Simulation summary

Ag2PbAsI (space group P3m1)
functional: PBE+D3
theoretical energy gap: 0.46 eV

Al6NP2As3 (space group P3m1)
functional: MACE-MPA-0 (machine-learned potential)
minimum optical phonon frequency ω_min at the Γ point (imaginary modes negative): 50.13 1/cm

Li2NbOsO6 (space group R3), +2.4% biaxial strain in the (0001) plane
functional: r2SCAN
theoretical energy gap: 0.00 eV

TiTaNbRu3 (space group Pmm2)
functional: PBEsol
maximum first-shell bond length around tantalum: 3.264 Å

TaNb4N5 (space group R-3m)
functional: PET-OMAD-S (machine-learned potential)
elastic tensor component C44: 212.3 GPa

PbMgZnN2 (space group P2/c)
functional: MACE-MPA-0 (machine-learned potential)
volume per atom: 14.8 Å³/atom

perovskite rubidium manganese trifluoride, +1% isotropic strain within the (001) plane
functional: AM05
volume per atom: 15.4 Å³/atom

thallium arsenic selenide (Tl3AsSe3) (space group R3m)
functional: HSEsol
theoretical energy gap: 1.22 eV
experiment: band gap = 1.3 eV

SnAl (space group P63/mmc)
functional: PBEsol
ρ_calc: 4.281 g/cc
mean nearest-neighbour distance: 2.667 Å
lattice parameter a: 4.620 Å
c-axis length: 6.116 Å
average nearest-neighbor distance at the 4-coordinate Al site: 2.765 Å

Hf2SSe3 (space group P3m1)
functional: B3LYP
theoretical minimum direct band gap: 2.376 eV
experiment: Hf2SSe3 (alloy, P-3m1): band gap = 1.35 eV (300 K, optical absorption edge)

Ru2CTe (space group Pmn21), +0.8% biaxial strain in the (001) plane
functional: PBE
N(E) within ~0.2 eV of E_F: 0.596 states/eV per atom
E_strained − E_unstrained: 1.338 meV per atom
avg. in-plane stress (+ = tension): 1.612 GPa

rhombohedral Al4C3 (space group R-3m), -1.6% biaxial strain in the (0001) plane
functional: PBE+D3
electron band mass: 0.34 m_e

Mg2HfSiO6 (space group R3)
functional: SevenNet-0 (machine-learned potential)
minimum optical phonon frequency ω_min at the Γ point (imaginary modes negative): 165.4 1/cm

Os4GeSi3 (space group R3), +3% isotropic strain within the (11-20) plane
functional: PBEsol
remark: doubtful: the gap is so narrow that the bands may be inverted
electron band mass: 1.25 m_e

Mg3SSeTe (space group P3m1)
functional: PBE
electron band mass: 0.21 m_e

Pt4VSi3 (space group Pm)
functional: PBEsol
enthalpy of formation: -0.53 eV per atom

SnSi2 (space group C2/m)
functional: PBEsol
volume per atom: 23.9 Å³/atom

K2HgZnAs2 (space group P-6m2)
functional: PBEsol
enthalpy of formation: -0.37 eV per atom

TaMoTe4 (space group P-6m2), -1.2% isotropic strain within the (0001) plane
functional: rev-vdW-DF2
lattice strain perpendicular to the (0001) planes: 0.821 %

K2VAsO6 (space group Fm-3m), P = 9 GPa
functional: PBE
remark: doubtful
static dielectric constant κ: 534.3

SiSn (space group P63mc), uniaxial ε_[1-100] = +2%, ε_⊥ = 0
functional: PBEsol
mean nearest-neighbour distance: 2.608 Å
shortest Sn nearest-neighbour distance: 2.608 Å
maximum first-shell bond length around tin: 2.619 Å

TiSn2Se6 (space group R-3)
functional: LDA
volume per atom: 22.9 Å³/atom

SnSi5C6 (space group R3), uniaxially strained by -1.5% along [1-100]
functional: PBE
E_strained − E_unstrained: 3.441 meV per atom
stress along the uniaxial loading direction (positive for tension): -6.331 GPa

BaCaV2O6 (space group Cmcm)
functional: PBE+U
theoretical E_CBM − E_VBM over the mesh k-points only (may exceed the true E_g, taken as 0 if below 0.1 eV): 0.40 eV

HfCrAs4 (space group Cm)
functional: PBEsol
enthalpy of formation: -0.41 eV per atom

Mg3Zn2Cd3Se8 (space group Pm)
functional: LDA
electron band mass: 0.11 m_e

In2GaAlN4 (space group P3m1), P = 3 GPa
functional: PET-OMat-S (machine-learned potential)
remark: without LO-TO splitting
highest optical phonon frequency at Γ: 761 1/cm

AlGa5P6 (space group Cm), +2% (100) biaxial strain, out-of-plane dimension fixed
functional: PET-OMAD-S (machine-learned potential)
E_strained − E_unstrained: 9.523 meV per atom
avg. in-plane stress (+ = tension): 3.623 GPa

VPtS2Se2, sheet
functional: HSE06
net magnetic moment μ: 0.22 Bohr magnetons per atom

CdPbSSe (space group P3m1)
functional: HSE06
theoretical energy gap: 1.68 eV

Ge7Si (space group Pmn21)
functional: PBEsol
volume per atom: 22.4 Å³/atom

Nd2Mn2SiS8 (space group Cmcm)
functional: PBE
lattice parameter a: 20.26 Å
length of lattice vector b: 5.472 Å
c-axis length: 9.809 Å